At the DFT-PBEsol level, PdIn3 in Pmmn (remark: doubtful: the k-mesh, or the interpolation on it, may be too coarse) shows an average DOS within approximately ±0.2 eV of the Fermi level of 0.403 states/eV per atom.
According to DFT (r2SCAN), Au3PS4 in I-42m (remark: doubtful: the gap is so narrow that the bands may be crossed or inverted) has a computed energy band gap of 0.02 eV.
According to rVV10, C4H12Pb in Pnma (remark: doubtful) has a hole effective mass (harmonic mean over directions) of 4.270 m_0.
According to DFT (r2SCAN), Sr2PbO2S2 in C2/m has an enthalpy of formation of -1.91 eV atom⁻¹.
According to PBEsol+DMFT, CaMgTi4O10 in Amm2 has a largest persistent d-electron local moment in the paramagnet of 0.000 Bohr magnetons and a maximum instantaneous local moment of a d shell of 1.203 Bohr magnetons.
According to r²SCAN+SOC, Ni2AuIn2 in P3m1 has an average DOS within approximately ±0.2 eV of the Fermi level of 0.503 states/eV per atom.
At the DFT-PBEsol level, MnNF in Pmn21 (at 8 GPa) (remark: doubtful: it relaxed to a cell whose proportions differ from the given one's by over 8%) shows an average DOS within approximately ±0.2 eV of the Fermi level of 0.510 states/eV per atom and a largest on-site spin moment of 1.593 Bohr magnetons.
According to vdW-DF2, Cu2Ag in C2/m (remark: doubtful: it includes the strain energy of another functional's geometry) has an enthalpy of formation of 0.16 eV atom⁻¹.
At the GAM level, CaSnO3 in I4/mcm shows a V/N of 13.1 Å³ per atom. When CaSnO3 (Pm-3m) is measured, the volume is 10.97 Å³/atom (diffraction).
According to hybrid DFT (HSE06), TaTiAlMo5 in I4mm has a computed energy band gap of 0.00 eV.
According to DFT-PBEsol, Ti2TaV3C4 in P-3m1 has a softest optical mode frequency at q = 0 (negative if unstable) of -69.66 cm^-1.
At the DFT (r2SCAN) level, Hg3TeSe2 in Cmc21 (-3% uniaxial strain along [001], other dimensions held) shows a strain-induced change in total energy of 7.143 meV per atom and a σ_uniaxial (tensile > 0) of -2.405 GPa.
At the SevenNet-l3i5 (machine-learned potential) level, Mo2Cr2C3 in C2/m shows a polycrystalline shear modulus in the Voigt-Reuss-Hill approximation of 66.79 GPa, a Young's modulus (Voigt–Reuss–Hill average) of 171.6 GPa, an isotropic Poisson ratio (VRH) of 0.284, a longitudinal wave speed cL in a polycrystal of 5.545 km s⁻¹, a transverse sound velocity vt of the polycrystalline aggregate of 3.044 km s⁻¹ and a Debye temperature ΘD from the average sound velocity of 455.3 K.
According to DFT (r2SCAN), Hg3Zn5S5Se3 in P3m1 (-0.5% biaxial strain in the (0001) plane) has a strain-induced change in total energy of 0.414 meV per atom and a mean biaxial stress (tension positive) of -0.532 GPa.
At the r²SCAN+rVV10 level, PdS2Br6 in P-1 (at 8 GPa) shows a lattice constant a of 3.659 Å, a unit-cell parameter c of 8.214 Å, a density ρ of 5.355 g/cm^3, an avg. NN distance rNN of 2.255 Å, a shortest S nearest-neighbour distance of 2.172 Å and a longest S bond length in the first coordination shell of 2.278 Å.
At the DFT-PBEsol level, ScAs in P63/mmc shows a C13 of 56.43 GPa, a C33 of 199.4 GPa, a C44 of 74.78 GPa, an isotropic Poisson ratio (VRH) of 0.238, a longitudinal wave speed cL in a polycrystal of 5.888 km s⁻¹ and a transverse sound velocity vt of the polycrystalline aggregate of 3.453 km s⁻¹.
According to MACE-MPA-0 (machine-learned potential), IrCo5 in P-62m has an incompressibility of 212 GPa.
According to hybrid DFT (HSE06), Cs2K4I5Br in Amm2 has a computed min. direct gap of 4.782 eV and a hole effective mass (harmonic mean over directions) of 1.200 m_0.
According to EAM (force field), TaMo8 in I4/mmm (at 6 GPa) has a V/N of 15.5 Å³ per atom.
At the DFT-PBEsol level, Y6IrS12 in R-3 (remark: doubtful: two programs disagree under PBEsol) shows a largest on-site spin moment of 0.341 Bohr magnetons.
According to DFT-PBEsol, Fr2AgCl6 in Fm-3m (at 6 GPa) has a V/N of 23.7 Å³ per atom.
According to PET-OMat-S+D3(BJ) (machine-learned potential), ZrMnRhGe in F-43m has a V/N of 14.4 Å³ per atom.
At the DFT (LDA) level, B2NAs in P3m1 (remark: doubtful: it includes the strain energy of another functional's geometry) shows an enthalpy of formation of 0.21 eV atom⁻¹.
At the rev-vdW-DF2 level, gray elemental selenium (+1.5% uniaxial strain along [11-20]) shows a hole effective mass (harmonic mean over directions) of 0.264 m_0, a strain-induced change in total energy of 0.270 meV per atom and a σ_uniaxial (tensile > 0) of 0.280 GPa. In the lab, unstrained Se (trigonal, P3121) shows a hole mass of 1.4 m_e (density-of-states).